{"compound": "face-centered cubic indium(001) slab", "system": "9.2 Å slab", "method": "DFT-LDA", "average nearest-neighbor distance ⟨d_NN⟩ [Å]": 3.251, "separation of the film's two opposite outermost atomic planes [Å]": 6.926, "smallest interatomic separation [Å]": 3.246}
{"compound": "Mo5W(100) slab", "space_group": "P2/m", "system": "10.8 Å slab", "method": "r²SCAN", "surface formation energy [J m-2]": 3.22}
{"compound": "B2C4Li(010) slab", "space_group": "Amm2", "system": "11.8 Å slab", "method": "PET-OMAD-S (machine-learned potential)", "surface formation energy [J m-2]": 3.78}
{"compound": "BaSn", "space_group": "Cmcm", "experiment": "volume = 38.53 Å³/atom (diffraction)", "method": "GGA-PBE", "mean atomic volume [Å^3/atom]": 40.3}
{"compound": "LiAlS2 (lithium aluminum disulfide)", "space_group": "P3m1", "system": "(11-20) slab, 11.3 Å slab", "method": "r²SCAN", "ionization energy [eV]": 6.35}
{"compound": "Ta", "space_group": "Im-3m", "system": "(110) surface, 11.6 Å film", "experiment": "Ta (bcc, Im-3m): mean surface energy = 2.8 J/m²", "method": "r2SCAN+rVV10", "remark": "doubtful: it includes the strain energy of another functional's geometry", "surface formation energy [J m-2]": 2.81}
{"compound": "brookite titania(010) slab", "space_group": "Pbca", "system": "4.6 Å slab", "experiment": "TiO2 (brookite, Pbca): mean surface energy = 1 J/m² (calorimetry)", "method": "r²SCAN", "remark": "doubtful: it includes the strain energy of another functional's geometry", "surface formation energy [J m-2]": 0.97}
{"compound": "rock-salt PbSe", "space_group": "Fm-3m", "system": "(110) surface, 11.0 Å film", "method": "PET-OMAD-S (machine-learned potential)", "surface formation energy [J m-2]": 0.50}
{"compound": "WMo3C4", "space_group": "P63/mmc", "system": "Cl substituting for C (next to 6 Mo), 1 in 16", "method": "revTPSS", "electronic DOS in a window of about ±0.4 eV centered on the Fermi energy [states/eV per atom]": 0.306}
{"compound": "Ni3PtSi4", "space_group": "R3", "system": "neutral Si_{Pt}, simulation box of 32 atoms", "method": "r²SCAN", "mean outward relaxation of the nearest neighbours around the defect [Å]": 0.022, "displacement d_max of the most displaced host atom [Å]": 0.336}
{"compound": "Rh3Pb2Se2", "space_group": "R-3m", "system": "As substituting for Pb (6-fold site), 1 in 8", "method": "MACE-MPA-0 (machine-learned potential)", "substitution energy E_sub [eV]": 0.56}
{"compound": "AlBN2(11-20) slab", "space_group": "R3m", "system": "4.3 Å slab", "method": "GGA-PBE", "average nearest-neighbor distance ⟨d_NN⟩ [Å]": 1.610, "separation of the film's two opposite outermost atomic planes [Å]": 3.254, "smallest interatomic separation [Å]": 1.437}
{"compound": "lonsdaleite (carbon)", "space_group": "P6_3/mmc", "experiment": "C (Fd-3m): smallest direct gap = 7.3 eV (ultraviolet reflectance with Kramers-Kronig analysis)", "method": "HSEsol", "computed E_g (direct) [eV]": 6.314}
{"compound": "ZnTe (zinc telluride)", "space_group": "P6_3mc", "system": "(10-10) slab, 5.0 Å slab", "experiment": "ZnTe (F-43m): surface energy = 0.56 J/m² ((110) face, fracture energy, fracture experiments)", "method": "GGA-PBEsol", "surface formation energy [J m-2]": 0.56}
{"compound": "CGe2Si7Sn2", "space_group": "Cm", "method": "SevenNet-l3i5 (machine-learned potential)", "VRH shear modulus G [GPa]": 24.91, "E_VRH [GPa]": 66.68, "ω_max(Γ) of the simulation cell [cm-1]": 659.0}
{"compound": "GeSiSn", "space_group": "P3m1", "system": "Ga_{Sn} (next to 4 Si), substitution level 1/8", "method": "WC", "electronic DOS in a window of about ±0.4 eV centered on the Fermi energy [states/eV per atom]": 0.129}
{"compound": "AsSSe2Tl3(010) slab", "space_group": "Cm", "system": "14.4 Å slab", "method": "r²SCAN", "surface formation energy [J m-2]": 0.23}
{"compound": "Fe2NiPt", "space_group": "Pmmm", "method": "GGA-PBEsol", "total magnetic moment per atom [μ_B/atom]": 1.62}
{"compound": "B20 MnSi", "space_group": "P213", "system": "(001) surface, 9.0 Å film", "method": "GGA-PBE", "total magnetic moment per atom [μ_B/atom]": 0.77}
{"compound": "BiSb3Sn2Te8", "space_group": "Pm", "system": "freestanding sheet, 1-layer", "method": "DFT-LDA", "E_vac − E_CBM [eV]": 4.46}
{"compound": "Mg3O8Si2Zn", "space_group": "P-3m1", "method": "vdW-DF", "mean atomic volume [Å^3/atom]": 11.2}
{"compound": "Sc2AlRu3", "space_group": "P-3m1", "method": "GGA-PBEsol", "remark": "doubtful: it includes the strain energy of another functional's geometry", "ΔH_mix relative to ScRu (Pm-3m) and AlRu (Pm-3m) [meV per atom]": 10.70}
{"compound": "Al2InO6Sc", "space_group": "Imm2", "method": "SevenNet-l3i5 (machine-learned potential)", "ω_max(Γ) of the simulation cell [cm-1]": 712.2}
{"compound": "AlInN2(11-20) slab", "space_group": "R3m", "system": "4.9 Å slab", "experiment": "Al0.5In0.5N (alloy, wurtzite, P63mc): optical gap = 2.56 eV (film, sputtered on sapphire, degenerate n-type 10^20-10^21 cm-3, Burstein-Moss shifted)", "method": "GGA-PBE", "computed bandgap energy [eV]": 0.55}
{"compound": "TaC (tantalum monocarbide)", "space_group": "P6_3mc", "system": "P_{C} (site 1 of 2), substitution level 1/16", "method": "GGA-PBEsol", "remark": "doubtful: it includes the strain energy of another functional's geometry", "substitution energy E_sub [eV]": 0.99}
{"compound": "hcp Ag", "space_group": "P63/mmc", "system": "(0001) surface, 7.0 Å film", "method": "DFT-LDA", "remark": "doubtful", "electronic DOS in a window of about ±0.2 eV centered on the Fermi energy [states/eV per atom]": 0.305}
{"compound": "In3N7Sc3Y", "space_group": "R3m", "system": "O_{N} (site 7 of 7), 4.76% O doping", "method": "GGA-PBEsol", "remark": "doubtful: the moment doesn't fit the electron count, so bands are partly filled on this k-mesh", "total spin moment m_s of the cell [Bohr magnetons]": 0.621, "maximum spin magnetic moment on a single atom [Bohr magnetons]": 0.059}
{"compound": "O6Si2Sn", "space_group": "C2/c", "system": "neutral V_{Sn}, simulation box of 36 atoms", "method": "LAK", "total spin moment m_s of the cell [Bohr magnetons]": 4, "maximum spin magnetic moment on a single atom [Bohr magnetons]": 0.885}
{"compound": "Se7TeW4", "space_group": "P3m1", "system": "neutral V_{W} (site 2 of 4), simulation box of 36 atoms", "method": "DFT-LDA", "total spin moment m_s of the cell [Bohr magnetons]": 0.092, "maximum spin magnetic moment on a single atom [Bohr magnetons]": 0.011}
{"compound": "Co9Nb2W", "space_group": "R3m", "method": "PET-OMat-S (machine-learned potential)", "bulk modulus B_0 [GPa]": 222}
{"compound": "SnZnSe2", "space_group": "R3m", "method": "DFT-LDA", "remark": "doubtful: it includes the strain energy of another functional's geometry", "enthalpy of formation [eV/atom]": -0.37}
{"compound": "SrCdSbF", "space_group": "P4/nmm", "method": "GGA-PBEsol", "mean atomic volume [Å^3/atom]": 22.9}